Computed values

HSE06 with spin-orbit coupling gives AgVO2(IO3)2 (Pccn, orthorhombic) (at the r2SCAN geometry) a theoretical band gap of 2.7 eV.
PBE0 gives claudetite (arsenious oxide) (P2_1/c, monoclinic) (geometry from r2SCAN plus rVV10 nonlocal correlation) a theoretical band gap of 5.8 eV. When it is measured, the band gap is 4.0 eV (monoclinic).
DD-r2SCANH with spin-orbit coupling gives marcasite-type osmium diantimonide (at the r2SCAN geometry) a theoretical band gap of 0.8 eV. Experimentally, OsSb2 (Pnnm) has a band gap of 0.2 eV.
r2SCAN+D3 predicts that double perovskite lanthanum magnesium titanate has a theoretical band gap of 3.7 eV.
HSEsol predicts that CrF2 (P21/c) has a theoretical band gap of 3.8 eV.
HISS predicts that orthorhombic perovskite lanthanum indium oxide (at the r2SCAN geometry) has a theoretical band gap of 5.2 eV.
CAM-B3LYP gives La4InSbS9 (P4_12_12, tetragonal) (at the r2SCAN geometry) a theoretical band gap of 6.0 eV. Experimentally, it has an optical gap of 2.07 eV.
BLYP predicts that Ba4Ge3S9Cl2 (P6_3, hexagonal) has a theoretical band gap of 2.3 eV. Experiment gives Ba4Ge3S9Cl2 (P63) a band gap of 2.91 eV (hexagonal).
rVV10 gives CuSCN (Pbca) a theoretical band gap of 2.1 eV. Measurements on CuSCN (phase not stated) find a band gap of 3.4 eV.
rVV10 predicts that ferroelectric tin hexathiohypodiphosphate has a theoretical band gap of 1.8 eV.
HSE06+D3 predicts that monoclinic germanium monophosphide (C2/m, monoclinic) has a theoretical band gap of 0.7 eV. Experiment gives it a band gap of 0.9 eV.
B3LYP gives sillenite bismuth silicon oxide (at the r2SCAN geometry) a theoretical band gap of 4.0 eV. In experiments on it, the band gap is 3.25 eV (single crystal, spectroscopic ellipsometry).
BLYP predicts that Be2C (Fm-3m) has a theoretical band gap of 1.6 eV.
G0W0@HSE06 predicts that Li2ZnSnSe4 (Pc, monoclinic) (at the r2SCAN geometry) has a theoretical band gap of 3.3 eV. Experimentally, it has a band gap of 2.0 eV (powder, diffuse reflectance).
r2SCANh predicts that α-diiron trioxide has a theoretical band gap of 2.9 eV. Measurements on it find a band gap of 2.0 eV (hematite (corundum type), literature experiment).
r2SCAN+D3 predicts that terbium(III) nitride (Fm-3m, cubic) (remark: 4f levels left out) has a theoretical band gap of 0.3 eV.
PBE0 gives CsErZnTe3 (Cmcm, orthorhombic) (geometry from r2SCAN plus rVV10 nonlocal correlation) (remark: 4f levels left out) a theoretical band gap of 2.7 eV. As measured, it has a band gap of 2.12 eV (orthorhombic, approximate).
G0W0@r2SCAN, plus r2SCAN's shift by spin-orbit coupling gives red bronze KMo3O9 (C2/m) (on the r2SCAN structure) a theoretical band gap of 1.4 eV.
r2SCAN0 predicts that wolframite indium orthotantalate (P2/c, monoclinic) (at the r2SCAN geometry) has a theoretical band gap of 6.5 eV.
r2SCAN0 predicts that calcium tantalum oxynitride (Pmc2_1, orthorhombic) (at the r2SCAN geometry) has a theoretical band gap of 3.6 eV. As measured, CaTaO2N (perovskite, Pnma) has an optical gap of 2.4 eV (powder, 298 K, diffuse reflectance onset).
B3LYP predicts that manganomanganic oxide (I4_1/amd, tetragonal) (at the r2SCAN+U geometry) has a theoretical band gap of 3.0 eV.
r2SCAN0 gives perovskite potassium trifluoronickelate a theoretical band gap of 8.3 eV. When it is measured, the band gap is 6.2 eV (cubic perovskite, approximate value).
CAM-B3LYP gives CsAg5Te3 (P4_2/mnm, tetragonal) (geometry from r2SCAN plus rVV10 nonlocal correlation) a theoretical band gap of 2.8 eV.
LAK gives tellurium(IV) chloride (C2/c, monoclinic) a theoretical band gap of 3.4 eV.
evGW0 gives Rb5Li6B11O22 (C2, monoclinic) (at the r2SCAN geometry) a theoretical band gap of 8.1 eV.
PBE0 gives alpha-strontium metatantalate a theoretical band gap of 5.6 eV. When SrTa2O6 (Pnma) is measured, the band gap is 4.4 eV (orthorhombic).
HSE gives ceria (ceric oxide) (at the r2SCAN geometry) a theoretical band gap of 3.5 eV. In the lab, CeO2 (Fm-3m) shows a band gap of 3.2 eV (approximate value).
PBE0 gives rock-salt chromium(III) nitride (Fm-3m, cubic) (at the r2SCAN geometry) a theoretical band gap of 2.1 eV.
HLE17 gives Yb2CdS4 (Fd-3m) (on the r2SCAN structure) a theoretical band gap of 0.0 eV. Measurements on Yb2CdS4 (Fd-3m) find a band gap of 2.4 eV (powder, 300 K, optical).
r2SCANh predicts that InAlP2 (I-42d, tetragonal) (at the r2SCAN geometry) has a theoretical band gap of 2.5 eV. When Al0.5In0.5P (alloy, F-43m) is measured, the smallest direct gap is 2.69 eV (film, 5 K).
CAM-B3LYP predicts that β-RuP4 (P-1) (on the r2SCAN structure) has a theoretical band gap of 4.7 eV. Experiment gives it a band gap of 0.64 eV (h, triclinic, powder, 400 to 550 K, thermal gap, twice the resistivity activation energy, resistivity vs temperature).
QSGW gives B1 strontium monoxide (at the r2SCAN geometry) a theoretical band gap of 7.3 eV. Experiment gives it a band gap of 6.0 eV (NaCl type, approximate).